DFT results

Calculations on KLiO<sub>2</sub>Zn (I-4m2) with r²SCAN+rVV10 yield a density of 3.68 g/cm³, an energy above competing phases of 33 meV/atom and a cohesive energy of 3.70 eV/atom.

With HSE06 hybrid DFT, we obtain for N<sub>4</sub>Si<sub>2</sub>W (P6<sub>3</sub>/mmc) a calculated least direct gap of 2.98 eV.

Calculations on CoNiSi<sub>4</sub> (P4/mmm) with PBEsol with the coupling to phonons yield a Sommerfeld coefficient γ of 3.14 mJ/(mol K²).

With r2SCAN meta-GGA, we obtain for CsHgScSe<sub>3</sub> (Cmcm) a calculated band gap of 1.76 eV.

With PBEsol, quasi-harmonic to first order, we obtain for HfN<sub>4</sub>NaZr<sub>2</sub> (Cmmm) a mean linear thermal expansion at 300 K by PBEsol of 8.5 10⁻⁶/K, a mean linear thermal expansion from 300 to 1000 K by PBEsol of 9.7 10⁻⁶/K, a mean Grüneisen parameter at 300 K by PBEsol of 1.90 and a thermal pressure coefficient at 300 K by PBEsol of 5.24 MPa/K.

Calculations on Nb<sub>2</sub>Pd (Fmmm) with r²SCAN+rVV10 yield a highest plasma frequency of any direction of 7.37 eV and a difference between the highest and the lowest plasma frequency of 2.26 eV.

With r2SCAN meta-GGA, we obtain for BGaH<sub>4</sub> (R3m) a density of 2.19 g/cm³, an energy above competing phases of 144 meV/atom and a cohesive energy of 2.97 eV/atom.

Calculations on α-SSn with r2SCAN meta-GGA yield a volume of 25.5 Å³/atom. Measurements on it find a volume of 24.54 Å³/atom (diffraction).

Calculations on GeSiAs2Se2 (Pnna) with r²SCAN, of the electrons alone, at long wavelengths yield a birefringence of 0.465 and a refractive index of 2.859.

Calculations on LiNbTeO5 (P21) with r2SCAN meta-GGA yield a calculated band gap of 2.86 eV.

Calculations on PSbZr<sub>2</sub> (P6<sub>3</sub>/mmc) with r2SCAN meta-GGA yield a share of sunlight that a flat surface absorbs of 48 %, a plasmonic quality −ε1/ε2 at 633 nm of 0.00, a reflectance at 633 nm of 45 %, a transmittance of daylight through a film 10 nm thick of 28 %, a contrast of the reflectance between polarisations at 633 nm of 11 points and a mean ε2 of the transitions between bands from 800 to 2500 nm of 34.3.

Calculations on 2H-LiNbS<sub>2</sub> (carriers: both) with HSE06 with spin-orbit coupling where it matters yield an electron effective mass of 0.56 m_e.

With r²SCAN+rVV10, we obtain for CuSb<sub>2</sub>Y (P4/nmm) a volume of 22.6 Å³/atom.

With a learned potential, harmonic, on a structure that the potential relaxed and DFT didn't, we obtain for OTi<sub>2</sub> (Pnnm) a lowest optical phonon at Γ (negative if imaginary) by a learned potential of 203 cm⁻¹, a highest phonon at Γ without the LO shift by a learned potential of 532 cm⁻¹, a lowest phonon among the waves that double the cell (negative if imaginary) by a learned potential of 148 cm⁻¹, a most imaginary phonon (negative, or 0 if there is none) by a learned potential of 0 cm⁻¹, a top of the phonon spectrum by a learned potential of 532 cm⁻¹ and a mean phonon frequency by a learned potential of 331 cm⁻¹.

With a learned potential, quasi-harmonic to first order, on a structure that the potential relaxed and DFT didn't, we obtain for filled skutterudite Os<sub>4</sub>P<sub>12</sub>Y a thermal expansion along c at 300 K by a learned potential of 6.1 10⁻⁶/K.

With DFT (PBEsol), we obtain for Ba<sub>2</sub>Pt (R-3m) a phonon-limited resistivity at 300 K along the best direction, with spin-orbit coupling of 25.04 μΩ cm, a ratio of the highest to the lowest resistivity by direction, with spin-orbit coupling of 1.3, a phonon-limited resistivity at 77 K by Ziman's formula, with spin-orbit coupling of 6.25 μΩ cm, a rise of the phonon-limited resistivity with temperature at 300 K, with spin-orbit coupling of 0.34 % per K, a Drude lifetime of the electrons at 300 K, with spin-orbit coupling of 30.5 fs and a plasma energy in PBEsol, with spin-orbit coupling of 2.43 eV.

Calculations on INbTe (R3m) with r²SCAN+rVV10 yield a calculated Kane energy of the transition across the least direct gap of 2.02 eV.

Calculations on Br<sub>5</sub>Cs<sub>3</sub>I<sub>2</sub>Sn<sub>2</sub> (I4/mmm) with r²SCAN+rVV10 yield a formation energy of -1.40 eV/atom.

With HSE06 hybrid DFT, we obtain for B<sub>2</sub>O<sub>6</sub>RbV (P2<sub>1</sub>/c) a calculated band gap of 5.09 eV.

With r2SCAN meta-GGA, we obtain for O<sub>6</sub>RbSbW (Ima2) a volume of 15.2 Å³/atom.

With HSE06 hybrid DFT, we obtain for HSTl (I4/m) a calculated band gap of 1.43 eV.

With r²SCAN+rVV10, we obtain for BaI<sub>4</sub>InK (I2<sub>1</sub>2<sub>1</sub>2<sub>1</sub>) a density of 4.68 g/cm³, an energy above competing phases of 22 meV/atom and a cohesive energy of 3.17 eV/atom.

With r2SCAN meta-GGA, we obtain for LuS<sub>2</sub>Th (R-3m) a magnetic moment of 0.00 μB/atom.

With r2SCAN meta-GGA, we obtain for LiAlS2 (Pna21) an electronic permittivity of 4.01.